Al2B4N3P3 (Amm2, no. 38) / LDA / volume: 13.3 Å³/atom
CdZn5Te6 (P3m1, no. 156) / PET-OMAD-S (machine-learned potential) / volume: 29.0 Å³/atom
CuS (P42/mmc) / PET-MAD-S 1.6 (machine-learned potential) / volume: 17.7 Å³/atom [experiment: CuS (P63/mmc): volume 17.01 Å³/atom (diffraction)]
Ca3NiRhO6 (R-3c) / PBE+U / volume: 12.2 Å³/atom